Compound, Space group, System, Theory, Calculated band gap [eV], experiment
orthorhombic ordered W0.2Mo0.8, "Fmmm, no. 69", under +1.8% shear between [001] and [010], rev-vdW-DF2, 0.00, -
hexagonal SiO2, "P6222, no. 180", under biaxial strain of +3% in the (11-20) plane, HSE06, 7.28, unstrained SiO2 (phase not stated): band gap 9.0 eV (300 K)
Sb4Bi3Br3, C2/m, -, PBE, 0.00, -
1T-SnS2, -, under biaxial strain of +3% in the (0001) plane, GW (G₀W₀@PBE), 1.66, "unstrained SnS2 (CdI2 type, berndtite, P-3m1): band gap 2.2 eV"
orthorhombic AuAgSn8, "C222, no. 21", -, PBE, 0.00, -
tetragonal ordered Zr0.75Hf0.25O2, "P4/mmm, no. 123", at a pressure of 4.5 GPa, rev-vdW-DF2, 3.52, -
trigonal CSi7, "P3m1, no. 156", at a pressure of 3 GPa, LDA, 0.00, -
ZrSn2S3Se3, -, "freestanding sheet, constrained to the TiSn2S3Se3 lattice", HSEsol, 1.08, -
orthorhombic Ga2S3, "Imm2, no. 44", at a pressure of 6 GPa, HSE06@PBE, 2.60, Ga2S3 (Cc) at ambient pressure: band gap 3.2 eV
WZ InP, -, +1.6% [1-100] uniaxial strain, GW (G₀W₀@PBEsol), 1.12, "InP (P63mc): band gap 1.42 eV (nanostructure, 300 K, photoluminescence)"
wurtzite GaN, P63mc, +1.5% biaxial strain in the (0001) plane, WC, 1.71, "unstrained GaN (wurtzite, P63mc): band gap 3.4 eV (optical)"
SnO, -, freestanding sheet, LDA, 2.95, -
monoclinic Mg2CdSn5O8, "Pm, no. 6", at a pressure of 4 GPa, HSEsol, 0.33, -
tetragonal HfO2, -, under biaxial strain of -3% in the (001) plane, PBEsol, 4.49, "unstrained HfO2 (monoclinic, P21/c): band gap 5.7 eV"
rhombohedral LaScAl2O6, "R32, no. 155", -, PBEsol, 3.72, -
monoclinic TiTa2NbC4, "C2/m, no. 12", -1% [100] uniaxial strain, revTPSS, 0.00, -
double perovskite LiSr2ReO6, "Fm-3m, no. 225", "+3% strain along [111], no Poisson relaxation", PBEsol, 1.77, -
NaBiS2, I41/amd, -, HSE06@PBE, 1.09, "NaBiS2 (alloy, Fm-3m): band gap 1.4 eV (nanostructure, optical absorption)"
tetragonal MgZrO3, "I4/mcm, no. 140", constrained to the MgTiO3 lattice, PBE, 2.46, -
tetragonal SrMg2N2, "P4mm, no. 99", -0.5% [100] uniaxial strain, B3LYP, 2.66, -
2H delafossite CuGaO2, -, "under biaxial strain of -1.5% in the (0001) plane, other dimensions fixed", GW (G₀W₀@PBE), 1.97, unstrained CuGaO2 (delafossite): optical gap 3.6 eV (direct absorption edge)
trigonal B2NP, "P3m1, no. 156", under biaxial strain of +2% in the (11-20) plane, HSE06@PBE, 1.17, -
Ti4N4Cl3Br, -, sheet, HSE06, 1.53, -
alpha-Ga4GeO8, -, at a pressure of 6 GPa, BLYP, 1.84, -
hexagonal ordered Ge0.5Si0.5O2, "P63mc, no. 186", -, LDA+U, 4.19, -
hexagonal PbSe, "P63/mmc, no. 194", -, r2SCAN, 1.48, PbSe (Fm-3m): band gap 0.28 eV (300 K)
VZrS4, P2/m, -, PBE, 0.00, -
Cs3P, Fm-3m, at 2 GPa, LDA, 0.50, -
rutile GeO2, P42/mnm, -, HSE06@PBE, 2.95, "band gap 4.68 eV (rutile, 10 K, optical absorption)"
tetragonal TiW, "P4/mmm, no. 123", -, r2SCAN, 0.00, -
willemite-II Si3N4, I-43d, -, SCAN, 4.74, Si3N4 (amorphous): band gap 5.0 eV (stoichiometric)
orthorhombic ordered Si0.5Sn0.5, "Fmmm, no. 69", "under biaxial strain of -3.6% in the (010) plane, other dimensions fixed", PBEsol, 0.00, -